First-principles data

AlGe3Sr2 in P-6m2, #187 / MACE-MPA-0 (machine-learned potential) (remark: without LO-TO splitting) / top optical phonon 270 cm-1
As3In5P2 in Cm, #8, at a pressure of 1.5 GPa / HSE06 hybrid DFT / lowest optical phonon at the zone centre (negative if imaginary) 52.16 cm⁻¹
Ca3W2N6 in I4/mmm, -1.2% biaxial strain in the (001) plane / PET-MAD-S 1.6 (machine-learned potential) / volume 13 Å³/atom
Nb2O3 in C2/c, #15 / DFT (PBEsol) (remark: doubtful) / electron-phonon coupling constant λ 0.310 / electrons' mean free path at 300 K 4.761 nm
Al2As3Ga2Sb in Cmm2, #35 / MACE-MPA-0 (machine-learned potential) / volume 25 Å³/atom
CN2VW2 in C2, #5, at a pressure of 5 GPa / r2SCAN meta-GGA / lattice constant a 6.218 Å / lattice constant b 4.905 Å / lattice constant c 3.951 Å / density 13.22 g/cm³ / mean distance to the nearest neighbour 2.125 Å / shortest distance from C to its first shell of neighbours 2.129 Å
CaO2 in Cmcm, #63, ε_biax = +3% in the (001) plane / PET-OMat-S (machine-learned potential) / energy relative to the unstrained cell 9.649 meV/atom / mean in-plane stress, positive in tension 3.241 GPa
O2V(R) / PET-OMat-S (machine-learned potential) (remark: doubtful: it relaxed to a cell whose proportions differ from the given one's by over 8%) / volume 10 Å³/atom; vs experiment: volume 9.77 Å³/atom (diffraction)